F$_{7}$Gd$_{2}$Rb (C2/m) by DFT-PBE -> maximum local magnetic moment 6.84 μB, spontaneous magnetization 1.04 T, ferromagnetic stabilization energy relative to the lowest competing magnetic order 0.0 meV per magnetic atom
As$_{2}$CsMn$_{2}$Na (P4/nmm) by r2SCAN+rVV10 -> maximum local magnetic moment 4.00 μB, spontaneous magnetization 0.00 T, ferromagnetic stabilization energy relative to the lowest competing magnetic order -410 meV per magnetic atom
Cl$_{6}$FeW (P1) by r2SCAN+U+rVV10 -> maximum local magnetic moment 3.57 μB, spontaneous magnetization 0.00 T, ferromagnetic stabilization energy relative to the lowest competing magnetic order -6 meV per magnetic atom
Br$_{5}$I$_{2}$RbW$_{2}$ (Fdd2) by r2SCAN+U -> maximum local magnetic moment 1.96 μB, spontaneous magnetization 0.00 T, ferromagnetic stabilization energy relative to the lowest competing magnetic order -52 meV per magnetic atom
MnCrF7 (Imma) by r2SCAN+U (remark: the magnetic order is undecided) -> maximum local magnetic moment 2.40 μB, spontaneous magnetization 0.30 T, ferromagnetic stabilization energy relative to the lowest competing magnetic order -3.4 meV per magnetic atom
CoCrO$_{6}$Y$_{2}$ (P2$_{1}$/c) by DFT-r2SCAN -> maximum local magnetic moment 2.34 μB, spontaneous magnetization 0.33 T, ferromagnetic stabilization energy relative to the lowest competing magnetic order 27 meV per magnetic atom
Cs$_{2}$IrO$_{4}$Pd (Amm2) by DFT-r2SCAN -> maximum local magnetic moment 1.16 μB, spontaneous magnetization 0.00 T, ferromagnetic stabilization energy relative to the lowest competing magnetic order -22 meV per magnetic atom
CrCuHfSe$_{4}$ (Imma) by DFT-r2SCAN -> maximum local magnetic moment 2.95 μB, spontaneous magnetization 0.00 T, ferromagnetic stabilization energy relative to the lowest competing magnetic order -10 meV per magnetic atom
Fe$_{3}$Mg$_{3}$O$_{8}$ (R-3m) by DFT-r2SCAN -> maximum local magnetic moment 3.61 μB, spontaneous magnetization 0.49 T, absolute value of the spin polarization at E$_{F}$ 100 %, ferromagnetic stabilization energy relative to the lowest competing magnetic order -133 meV per magnetic atom
Fe$_{5}$O$_{8}$ (F-43m) by r2SCAN+U -> maximum local magnetic moment 3.83 μB, spontaneous magnetization 1.11 T, absolute value of the spin polarization at E$_{F}$ 100 %, ferromagnetic stabilization energy relative to the lowest competing magnetic order -126 meV per magnetic atom
Ce$_{2}$EuO$_{4}$ (Fd-3m) by DFT-r2SCAN -> maximum local magnetic moment 6.63 μB, spontaneous magnetization 0.81 T, ferromagnetic stabilization energy relative to the lowest competing magnetic order 5 meV per magnetic atom
MnCoRhGa (F-43m) by DFT-r2SCAN -> maximum local magnetic moment 3.59 μB, spontaneous magnetization 0.00 T, absolute value of the spin polarization at E$_{F}$ 0.0 %, ferromagnetic stabilization energy relative to the lowest competing magnetic order -22 meV per magnetic atom; vs lab value: MnCoRhGa (alloy, Fm-3m): saturation moment per atom = 0.8475 μB (5 K, SQUID magnetometry)
BFe$_{3}$Mn (Amm2) by DFT-r2SCAN -> maximum local magnetic moment 3.15 μB, spontaneous magnetization 0.00 T, absolute value of the spin polarization at E$_{F}$ 0.0 %, ferromagnetic stabilization energy relative to the lowest competing magnetic order -18 meV per magnetic atom
GeLi$_{2}$MnO$_{4}$ (Pmn2$_{1}$) by r2SCAN+U -> maximum local magnetic moment 4.08 μB, spontaneous magnetization 0.00 T, ferromagnetic stabilization energy relative to the lowest competing magnetic order -4 meV per magnetic atom
FFeH$_{2}$O$_{2}$ (Cc) by r2SCAN+U -> maximum local magnetic moment 4.02 μB, spontaneous magnetization 0.00 T, ferromagnetic stabilization energy relative to the lowest competing magnetic order -138 meV per magnetic atom
Ca$_{5}$N$_{6}$Ni$_{2}$ (I4/mmm) by DFT-r2SCAN -> maximum local magnetic moment 1.07 μB, absolute value of the spin polarization at E$_{F}$ 28 %, ferromagnetic stabilization energy relative to the lowest competing magnetic order -21 meV per magnetic atom
Tm5Re2O12 (C2/m) by DFT-PBE (remark: 4f moments left out) -> maximum local magnetic moment 0.18 μB, spontaneous magnetization 0.00 T, ferromagnetic stabilization energy relative to the lowest competing magnetic order -9 meV per magnetic atom
perovskite YFO by r2SCAN+U -> maximum local magnetic moment 3.94 μB, spontaneous magnetization 0.00 T, ferromagnetic stabilization energy relative to the lowest competing magnetic order -206 meV per magnetic atom; vs lab value: saturation magnetisation = 0.0106 T (orthoferrite, weak net moment of canted antiferromagnet)
9R-caesium nickel fluoride by DFT-r2SCAN -> maximum local magnetic moment 1.70 μB, spontaneous magnetization 0.00 T, ferromagnetic stabilization energy relative to the lowest competing magnetic order -29 meV per magnetic atom; vs lab value: CsNiF3 (P63/mmc): ordered moment = 2.26 μB (for Ni, neutron diffraction); CsNiF3 (phase not stated): saturation moment per atom = 0.12 μB (4.2 K, not the form ordering near 2.7 K)
CoFe$_{2}$Sn$_{3}$ (Cmmm) by DFT-PBE -> maximum local magnetic moment 1.83 μB, spontaneous magnetization 0.00 T, absolute value of the spin polarization at E$_{F}$ 0.0 %, ferromagnetic stabilization energy relative to the lowest competing magnetic order -24 meV per magnetic atom
F$_{8}$TiV (P4/mmm) by r2SCANh -> maximum local magnetic moment 0.76 μB, spontaneous magnetization 0.00 T, ferromagnetic stabilization energy relative to the lowest competing magnetic order -27 meV per magnetic atom
K2CuMnF6 (Cmmm) by r2SCAN+U -> maximum local magnetic moment 4.12 μB, spontaneous magnetization 0.00 T, ferromagnetic stabilization energy relative to the lowest competing magnetic order -3 meV per magnetic atom
B$_{2}$MnNiO$_{6}$ (R-3) by r2SCAN+U -> maximum local magnetic moment 2.60 μB, spontaneous magnetization 0.14 T, ferromagnetic stabilization energy relative to the lowest competing magnetic order -2.5 meV per magnetic atom
CHf$_{3}$MnN$_{3}$ (Pm-3m) by DFT-r2SCAN (remark: the magnetic order is undecided) -> maximum local magnetic moment 3.93 μB, spontaneous magnetization 0.56 T, absolute value of the spin polarization at E$_{F}$ 12 %, ferromagnetic stabilization energy relative to the lowest competing magnetic order 1 meV per magnetic atom
beta-ReCl4 (P2/c) by r2SCAN+rVV10 -> maximum local magnetic moment 1.26 μB, spontaneous magnetization 0.00 T, ferromagnetic stabilization energy relative to the lowest competing magnetic order -57 meV per magnetic atom
C$_{3}$Gd$_{2}$N$_{6}$ (C2/m) by r2SCAN+rVV10 -> maximum local magnetic moment 6.88 μB, spontaneous magnetization 0.00 T, ferromagnetic stabilization energy relative to the lowest competing magnetic order -2 meV per magnetic atom
Ca3Fe2O6 (I4/mmm) by r2SCAN+U -> maximum local magnetic moment 3.71 μB, spontaneous magnetization 0.00 T, ferromagnetic stabilization energy relative to the lowest competing magnetic order -236.9 meV per magnetic atom
Na2MnTeO6 (P21/c) by DFT-r2SCAN -> maximum local magnetic moment 2.51 μB, spontaneous magnetization 0.34 T, ferromagnetic stabilization energy relative to the lowest competing magnetic order 5 meV per magnetic atom
Mn$_{3}$Zn (P4/mmm) by DFT-r2SCAN -> maximum local magnetic moment 3.81 μB, spontaneous magnetization 0.78 T, absolute value of the spin polarization at E$_{F}$ 34 %, ferromagnetic stabilization energy relative to the lowest competing magnetic order -115 meV per magnetic atom
Fe$_{2}$NaO$_{4}$Rb (C2) by DFT-PBE -> maximum local magnetic moment 3.19 μB, spontaneous magnetization 0.00 T, ferromagnetic stabilization energy relative to the lowest competing magnetic order -626.5 meV per magnetic atom
BRh$_{3}$Sc (P6$_{3}$/mmc) by DFT-r2SCAN (remark: the magnetic order is undecided) -> maximum local magnetic moment 0.07 μB, spontaneous magnetization 0.03 T, absolute value of the spin polarization at E$_{F}$ 0.0 %, ferromagnetic stabilization energy relative to the lowest competing magnetic order 0.0 meV per magnetic atom
YbTiGe (P4/nmm) by DFT-r2SCAN -> maximum local magnetic moment 0.78 μB, spontaneous magnetization 0.24 T, absolute value of the spin polarization at E$_{F}$ 66 %, ferromagnetic stabilization energy relative to the lowest competing magnetic order 9 meV per magnetic atom